Calculated properties

PBE gives the (0001) surface plane of δ-Ni2Al3 (space group P-3m1) (film thickness 14.8 Å) a work function of 4.34 eV.

Experimentally, the (111) surface of Nb (Im-3m) has a work function of 4.37 eV (single crystal, (111) face, recommended from several methods). rev-vdW-DF2 gives the (111) surface plane of bcc niobium (film thickness 4.7 Å) a work function of 3.87 eV.

r2SCAN+rVV10 predicts that the (010) surface of ZrTiSi4 (space group P21/m) (7.3 Å film) has a work function of 4.48 eV.

PBE gives Ge substituting for Sb (6-fold site) in a sheet of Sb2Se3 (12.5% Ge) a work function of 5.04 eV.

r2SCAN+D3(BJ) gives the (100) surface plane of Hf4N3 (space group I4/mmm) (film thickness 11.2 Å) a work function of 2.79 eV.

rev-vdW-DF2 predicts that a sheet of NbSnS2Se2 (space group Pm) (3 layers) (remark: doubtful) has a work function of 5.56 eV.

r²SCAN predicts that the (11-20) surface of RuCoNi (space group P3m1) (5.1 Å film) (remark: doubtful) has a work function of 4.40 eV.

r²SCAN gives the (010) surface plane of WMn2B4 (space group Immm) (film thickness 7.7 Å) a work function of 5.04 eV.

LDA gives a 2D sheet of HfSeTe (space group P3m1) (number of layers: 2) (remark: doubtful) a work function of 5.15 eV.

RPBE gives the (110) surface of Heusler MnNi2Sb (space group Fm-3m) (4.2 Å film) a work function of 3.90 eV.

Measurements on the (001) surface of Al (Fm-3m) find a work function of 4.41 eV (fcc, (001) face). RPBE predicts that the (001) surface of Al (space group Fm-3m) (8.1 Å film) has a work function of 4.27 eV.

PBEsol gives the (100) surface plane of NiBiP (space group Pca21) (film thickness 9.0 Å) a work function of 4.19 eV.

PBEsol gives the (110) surface plane of CsCl-type ScAg (film thickness 9.6 Å) a work function of 3.66 eV.

PBE gives a (100)-cut slab of TiAl3 (titanium trialuminide) (ca. 10 Å thick, outermost aluminum exchanged for silver) a work function of 4.09 eV.

LDA predicts that the (0001) surface plane of MnCu2 (space group P-3m1) (film thickness 12.5 Å) (remark: doubtful) has a work function of 5.43 eV.

PBE predicts that the (101) surface of phi-AgIn2 (space group I4/mcm) (13.4 Å film) has a work function of 3.99 eV.

When TiTe2 (1T-CdI2 type, P-3m1) is measured, the work function is 5.5 eV ((001) face, very-low-energy electron diffraction). LDA gives a sheet of 1T-TiTe2 (space group P-3m1) (1 layer) a work function of 5.03 eV.

PBE+D3 gives the (100) surface plane of AgAl (space group P2/m) (film thickness 3.7 Å) a work function of 4.05 eV.

PBEsol predicts that a (100)-cut slab of SnGeSiN4 (thickness ≈ 14 Å, indices referred to the ordered cell, Zr substituted for the outermost Sn) has a work function of 4.06 eV.

r2SCAN+rVV10 predicts that the (010) surface plane of MoGeSi (space group Fdd2) (film thickness 4.4 Å) has a work function of 4.39 eV.

r²SCAN predicts that the (110) surface plane of W4Mo3 (space group I4/mmm) (film thickness 4.4 Å) has a work function of 4.51 eV.

WC gives a (100) film of MgPb (about 11 Å thick (on the ordered crystal's own axes), with In for the outermost Mg) a work function of 3.74 eV.

LDA gives the (111) surface plane of Ru2P (diruthenium phosphide) (space group Fm-3m) (film thickness 15.8 Å) a work function of 4.97 eV.

r²SCAN gives a Br_S center in a sheet of WS2 (tungsten disulfide) (1 of 24 replaced) (remark: doubtful) a work function of 4.04 eV.

In experiments on TaN (phase not stated), the work function is 4.3 eV (film, approximate, gate metal). r²SCAN predicts that the (11-20) surface plane of θ-tantalum nitride (film thickness 5.9 Å) has a work function of 4.53 eV.

r²SCAN gives a (110)-cut slab of TaNi2 (ca. 11 Å thick, outermost nickel exchanged for titanium) a work function of 4.52 eV.

PBE gives the (110) surface plane of TiCrN2 (space group P4/mmm) (film thickness 8.3 Å) a work function of 3.21 eV.

rVV10 gives the (100) surface plane of FeB-type hafnium monosilicide (space group Pnma) (film thickness 10.2 Å) a work function of 3.19 eV.

PBEsol predicts that the (001) surface plane of rock salt yttrium antimonide (film thickness 12.2 Å) has a work function of 4.20 eV.

LDA predicts that the (010) surface plane of ZrTiSi2 (space group Pmc21) (film thickness 10.4 Å) has a work function of 3.99 eV.

optB88-vdW predicts that a 2D sheet of Hf2ZrSe4Te2 (space group C2/m) (1-layer) has a work function of 5.11 eV.

PBE gives the (0001) surface plane of Li2MgPb (space group P63/mmc) (film thickness 8.6 Å) (remark: doubtful: the k-mesh, or the interpolation on it, may be too coarse) a work function of 2.79 eV.